First-principles data

## BaAuSn3 (I4mm), substitutional Cd on the Au site, 1 in every 5 substituted
DFT-LDA results
remark: doubtful: it includes the strain energy of another functional's geometry
substitutional energy: 0.93 eV

## VCrGe2O8 (Imm2)
GGA-PBEsol results
bulk elastic modulus: 241 GPa

## (10-10)-oriented CaSbF6 surface (R-3), 8.7 Å thin film
GGA-PBEsol results
⟨d_NN⟩: 1.987 Å
separation of the film's two opposite outermost atomic planes: 10.18 Å
smallest interatomic separation: 1.876 Å

## Hf2Ni12P7 (P-6), substitutional Ta on the Hf site (15-fold site), 1 in every 4 substituted
r2SCAN+SOC results
substitutional energy: 1.59 eV

## PtAuPdCu3 (I4/mmm)
PET-OMat-S (machine-learned potential) results
aggregate shear-wave velocity V_S: 1.812 km s⁻¹
Debye temperature Θ_D from the average sound velocity: 252.1 K

## Al2SSe2 (I4_1md)
DD-PBE0 results
calculated largest spacing between adjacent energy levels near the Fermi level: 4.218 eV
calculated energy of the lowest unoccupied state relative to the highest occupied state: 4.218 eV

## Mn3Co (Pm-3m), Ir substituting for Co, 1 in 8
MS0 results
remark: doubtful: it includes the strain energy of another functional's geometry
substitutional energy: -0.25 eV

## Pd2Cu7AlSn2 (Imm2)
GGA-PBEsol results
atomic volume: 13.7 Å³ per atom

## Ga6N2PAs3 (P1), substitutional S on the N site (site 2 of 2), 1 in every 4 substituted
SOGGA results
density of states within about 0.4 eV of the Fermi energy: 0.105 states/eV per atom

## Sb2SeTe2 (C2/m)
TM results
remark: doubtful: the gap is so narrow that the bands may be crossed or inverted
calculated bandgap: 0.05 eV
expt.: Sb2SeTe2 (R-3m): band gap 0.34 eV (296 K, optical transmission)

## Zr3Pt2PdZn3 (P31m), neutral B interstitial, 27-atom host supercell
r²SCAN results
density of states within about 0.4 eV of the Fermi energy: 0.542 states/eV per atom

## MgAg2SnS4 (P-42m), As substituting for S, 1 in 16
HISS results
calculated largest spacing between adjacent energy levels near the Fermi level: 1.421 eV
calculated energy of the lowest unoccupied state relative to the highest occupied state: 1.421 eV
cell spin magnetic moment: 1 μ_B
maximum spin magnetic moment on a single atom: 0.392 μ_B

## (110)-oriented ScAuAg surface (P4/mmm), 5.0 Å thin film
GGA-PBEsol results
work function Φ: 4.00 eV

## (11-20)-oriented Cd5S3Te2 surface (R3m), 8.6 Å thin film
GGA-PBEsol results
conduction band minimum below the vacuum level: 4.17 eV

## VMnNi14 (P4/mmm), neutral Mn-on-Ni antisite (site 1 of 5), 32-atom host supercell
GGA-PBEsol results
average outward relaxation of the first-neighbor shell around the defect: 0.008 Å
maximum atomic displacement in the host lattice: 0.017 Å

## (100)-oriented SrMg2Sn2 surface (P4/nmm), 7.1 Å thin film
r²SCAN results
surface energy γ: 0.62 J/m²

## IrPtGe4, (110) film, about 8 Å thick
HSE results
work function Φ: 4.89 eV

## Ti2Co3Si (P6_3/mmc), substitutional Zr on the Ti site, 1 in every 12 substituted
r²SCAN results
density of states within about 0.4 eV of the Fermi energy: 0.941 states/eV per atom

## Sn2ZrF8 (C2/m), freestanding sheet, layer count 1
HSE results
calculated smallest valence-to-conduction band gap at the same k-point: 5.790 eV

## CaF2 (P42/mnm)
PET-OMat-S+D3(BJ) (machine-learned potential) results
atomic volume: 16.1 Å³ per atom
expt.: CaF2 (Fm-3m): volume 13.59 Å³/atom (diffraction)

## Hf2Pt2GaBi, (110) thin film, t ≈ 9 Å, outermost Bi atoms replaced with Sb
SG4 results
work function Φ: 4.01 eV

## Ga7N3As4 (R3), substitutional O on the N site, 1 in every 6 substituted
mBEEF results
calculated largest spacing between adjacent energy levels near the Fermi level: 0.406 eV
calculated energy of the lowest unoccupied state relative to the highest occupied state: 0.000 eV

## Zn7S6Te (R3m), neutral Te-on-Zn antisite (site 2 of 7), 42-atom host supercell
r2SCAN+D3(BJ) results
cell spin magnetic moment: 0.000 μ_B
maximum spin magnetic moment on a single atom: 0.000 μ_B

## AlB2N3 (Pm)
DSH results
calculated largest spacing between adjacent energy levels near the Fermi level: 5.394 eV
calculated energy of the lowest unoccupied state relative to the highest occupied state: 5.394 eV

## (0001)-oriented Pd3AuSn2Sb6 surface (R-3), 3.8 Å thin film
r²SCAN results
calculated bandgap: 0.00 eV

## (110)-oriented NbRh surface (P2_1/m), 9.5 Å thin film
r²SCAN results
work function Φ: 4.27 eV

## WMoSSe3 (P2_1/m), freestanding sheet, layer count 1
GGA-PBEsol results
remark: doubtful
ionization energy: 5.58 eV

## Mg2ZrSnO6 (R3), neutral Mg-site vacancy (site 1 of 2), 40-atom host supercell
r²SCAN results
average outward relaxation of the first-neighbor shell around the defect: 0.193 Å
maximum atomic displacement in the host lattice: 0.308 Å

## strontium dialuminate (C2/c)
SevenNet-0+D3(BJ) (machine-learned potential) results
formation enthalpy: -3.13 eV per atom

## Sr2Ga2Ge (C2/m), neutral Kr interstitial, relative to the pure elements, supercell of 30 atoms
r2SCAN+D3(BJ)-ATM+SOC results
remark: doubtful: it includes the strain energy of another functional's geometry
defect formation enthalpy ΔH_f: 3.32 eV

## Ga3AlP4 (P3m1)
HSE results
calculated largest spacing between adjacent energy levels near the Fermi level: 2.141 eV
calculated energy of the lowest unoccupied state relative to the highest occupied state: 2.141 eV

## (110)-oriented Pd7Al3 surface (C2/m), 3.9 Å thin film
MEAM (force field) results
surface energy γ: 1.50 J/m²